Q: What does WC give for LuSc2N3 [Immm, no. 71] (uniaxially strained by +1.6% along [001])?
A: The mean atomic volume is 12.0 Å3/atom.

Q: What does PET-MAD-S 1.6 (machine-learned potential) give for AlBP2 [C2/m]?
A: The mean atomic volume is 14.7 Å3/atom.

Q: What does PBE give for MgZnSe2 [P3m1, no. 156]?
A: The mean atomic volume is 25.3 Å3/atom.

Task: estimate the PBEsol result for Ti2CuAl [P4/mmm, no. 123].
Answer: mean atomic volume 14.6 Å3/atom

Task: estimate the PBEsol result for Cd2Co3Ni3C2 [P-4m2, no. 115].
Answer: mean atomic volume 10.9 Å3/atom

Q: What does PBEsol give for Zn3HgSe4 [R3m]?
A: The mean atomic volume is 23.9 Å3/atom.

Q: What does PBEsol give for Zr6FeTe2 [P-62m, no. 189] (uniaxially strained by -3% along [1-100])?
A: The mean atomic volume is 20.3 Å3/atom.

Q: What does GFN1-xTB (tight binding) give for alpha-Ti [P63/mmc, no. 194]?
A: The mean atomic volume is 18.3 Å3/atom.
As measured, it has a volume of 17.66 Å³/atom (diffraction).

Q: What does PBE give for FePdB2 [I-4m2, no. 119]?
A: The mean atomic volume is 9.2 Å3/atom.

Task: estimate the PBE result for CdO [Fm-3m].
Answer: mean atomic volume 13.6 Å3/atom
Experiment gives it a volume of 12.94 Å³/atom (diffraction).

Task: estimate the PBE+D4 result for Zn4S3O [P-43m, no. 215].
Answer: mean atomic volume 17.5 Å3/atom

Q: What does PBE give for BaAl2PbO6 [P4/mmm, no. 123]?
A: The mean atomic volume is 11.6 Å3/atom.

Q: What does BLYP give for Cu2InGaO4 [P-3m1, no. 164]?
A: The mean atomic volume is 13.5 Å3/atom.

Q: What does rev-vdW-DF2 give for PbSnBr4 [R-3m, no. 166]?
A: The mean atomic volume is 34.7 Å3/atom.

Task: estimate the LDA result for SnSe [P63/mmc, no. 194].
Answer: mean atomic volume 25.7 Å3/atom
When SnSe (Fm-3m) is measured, the volume is 27.27 Å³/atom (diffraction).

Q: What does SevenNet-0 (machine-learned potential) give for RuPdSn8 [I-4c2, no. 120]?
A: The mean atomic volume is 24.1 Å3/atom.